| crystal | symmetry | system | functional | remark | result | expt. |
|---|---|---|---|---|---|---|
| tungsten | - | - | GFN1-xTB (tight binding) | - | V/N 17.1 Å3/atom | volume = 15.85 Å³/atom (diffraction) |
| ordered Cd0.5Zn0.5Se | P3m1 | fixed CdZnS2 cell | DFT-PBE | without LO-TO splitting | highest Γ-point phonon frequency 267 cm-1 | - |
| Si3C2Ge | P3m1 | at 10 GPa | DFT-PBEsol | - | N(E) within ~0.4 eV of E_F 0.164 states/eV per atom | - |
| MgZn5O6 | P3m1 | under uniaxial strain of +3% in the [1-100] direction | HSE06@PBE | - | calculated band gap 2.74 eV | - |
| NbV4Si3 | I4/mcm | +2.4% (001) biaxial strain | DFT-PBEsol | - | V/N 13.8 Å3/atom | - |
| hexagonal yttrium orthoaluminate | P63/mmc | - | RPBE | - | V/N 12.3 Å3/atom | volume = 12.34 Å³/atom (diffraction) |
| SnSi5C6 | P3m1 | - | DFT-PBEsol | - | C13 62.43 GPa; C33 498.7 GPa; C44 130.8 GPa | - |
| tungsten diarsenide | I4/mmm | - | DFT-PBEsol | - | V/N 17.7 Å3/atom | - |
| gallium selenide | - | sheet | r²SCAN+D3(BJ) | - | electron affinity χ 3.49 eV | - |
| TiTaCo6 | P4/mmm | - | DFT (LDA) | - | bulk modulus K 276 GPa | - |
| Ba2LaAg3O7 | Pmmm | - | optB88-vdW | - | N(E) within ~0.4 eV of E_F 0.229 states/eV per atom | - |
| Si7C | C2/m | - | GFN1-xTB (tight binding) | - | calculated band gap 0.00 eV | - |
| ZrTaN2 | P-6m2 | - | DFT (r2SCAN) | - | N(E) within ~0.2 eV of E_F 0.446 states/eV per atom; average v_F 6.305 10⁵ m/s | - |
| tungsten mononitride | P63mc | - | MACE-MPA-0 (machine-learned potential) | - | energy relative to the NiAs-type phase 56.16 meV/atom | - |
| Co5B2Si2 | P63/mmc | - | DFT-PBE | - | maximum atom-resolved spin moment 0.000 Bohr magnetons | - |
| ordered Sc0.75Al0.25N | C2/m | - | DFT (r2SCAN) | - | calculated band gap 0.70 eV | - |
| scandium nitride | P63/mmc | - | hybrid DFT (HSE06) | - | calculated lowest direct bandgap 1.066 eV | ScN (rock-salt, Fm-3m): smallest direct gap = 2.1 eV |
| PtNiGa2 | P4/mmm | +2.4% biaxial strain in the (001) plane | DFT-PBEsol | - | length of lattice vector a 3.088 Å; unit-cell parameter c 5.630 Å; density ρ 12.16 g/cm3; mean distance to the closest neighbouring atom 2.571 Å; minimum first-shell coordination distance d_min of Ni 2.543 Å; first-shell Ni bond distance (max.) 2.543 Å | - |
| NbTi3Si2Ge2 | Pmmm | under an applied pressure of 2.5 GPa | DFT-PBEsol | - | N(E) within ~0.2 eV of E_F 0.602 states/eV per atom | - |
| HfTiSi2O8 | I-4m2 | - | DFT-PBEsol | - | V/N 10.2 Å3/atom | - |
| Cu2Fe2O3 | I41/amd | - | PBE+U | - | length of lattice vector a 6.091 Å; unit-cell parameter c 10.11 Å | - |
| Ni3AuAg2 | P-3m1 | on the lattice of Ni3AuIn2 | DFT-PBE | - | calculated band gap 0.00 eV | - |
| CdZnSi2O6 | R3 | - | RPBE+D3 | - | V/N 10.4 Å3/atom | - |
| cubic SrTiO3 | Pm-3m | +1.5% biaxial strain in the (001) plane | DFT (LDA) | - | lowest zone-center optical phonon frequency (negative if imaginary) -114.2 cm-1 | - |